First-principles data

Crystal & Method & Cell volume per atom [A^3/atom] & measured \\
\hline
beta-beryllium oxide & SevenNet-l3i5 (machine-learned potential) & 7.3 & volume = 6.97 Å³/atom (diffraction) \\